DFT results

WZ InP / RS-DDH / calculated bandgap 1.22 eV [experimental value: InP (P63mc): band gap 1.42 eV (nanostructure, 300 K, photoluminescence)]